First-principles data

Compound  Symmetry  experiment  Functional  Volume [Å³/atom]
chalcopyrite lithium indium diselenide  I$\bar{4}$2d  -  r2SCAN meta-GGA  26
monoclinic Cu$_3$MgFe$_2$O$_8$  C2/m  -  r2SCAN+U  10
Fe3Al8  C2/c  -  r2SCAN meta-GGA  14
tetragonal Cu$_3$SbTe$_4$  I$\bar{4}$2m  -  r2SCAN+rVV10  27
orthorhombic Ba$_8$Sr$_8$Ti$_{15}$GeO$_{48}$  Imm2  -  r2SCANh  12
MgSn2O5  Cmcm  -  r2SCAN meta-GGA  13
Sc10As3Se3  P-62m  -  r2SCAN meta-GGA  19
monoclinic MgCd$_2$Se$_2$S  Cc  -  r2SCAN meta-GGA  27
niobium iron antimonide half-Heusler  -  -  r2SCANh  17
BiGa31O48  P1  -  r2SCANh  9
orthorhombic SrPd$_2$Al  Pmmn  -  r2SCAN meta-GGA  22
Ta11V4  P42/mnm  -  r2SCAN meta-GGA  17
monoclinic Zn$_2$Sn$_2$AsP$_3$  C2  -  HSE06 hybrid DFT  23
monoclinic Sr$_2$(O$_2$)F$_2$  C2/m  -  r2SCAN meta-GGA  16
monoclinic BaSnS$_2$  P2$_1$/c  volume = 28.57 Å³/atom (diffraction)  r2SCAN meta-GGA  30
trigonal CoNi$_8$  P$\bar{3}$m1  -  r2SCAN meta-GGA  11